{"compound": "NiWBaAs2", "space_group": "I-4m2", "method": "SevenNet-0 (machine-learned potential)", "elastic constant C44 [GPa]": 21.78, "maximum zone-centre vibrational frequency of the computational cell [cm-1]": 213.0, "Poisson's ratio from the Hill-averaged bulk and shear moduli": 0.392}
{"compound": "CaBrCl", "space_group": "Cmmm", "system": "1 + 1 superlattice", "method": "SevenNet-l3i5 (machine-learned potential)", "atomic volume [Å³ per atom]": 31.9}
{"compound": "InZrHfN", "space_group": "P2/m", "system": "1:1 superlattice", "method": "vdW-DF2", "average DOS within approximately ±0.4 eV of the Fermi level [states/eV per atom]": 0.400}
{"compound": "Ni2TeSe6", "space_group": "P-31m", "method": "DFT-PBEsol", "ΔE_f [eV/atom]": -0.17}
{"compound": "ZrSeS", "space_group": "R3m", "system": "4:4 superlattice", "method": "hybrid DFT (HSE06)", "calculated electronic band gap [eV]": 0.86, "expt.": "ZrSeS (alloy, P-3m1): band gap 1.32 eV (optical absorption)"}
{"compound": "D022 Al3Nb", "method": "hybrid DFT (HSE06)", "calculated electronic band gap [eV]": 0.00, "expt.": "Al3Nb (tI8 (Al3Ti type), I4/mmm): band gap 0 eV (a metal, no gap)"}
{"compound": "Bi2SrHg4", "space_group": "R-3m", "method": "DFT-PBEsol", "ΔE_f [eV/atom]": -0.26}
{"compound": "In3AgSbAsSe2", "space_group": "Pmm2", "system": "1:1 superlattice", "method": "M06-SX", "calculated electronic band gap [eV]": 0.35}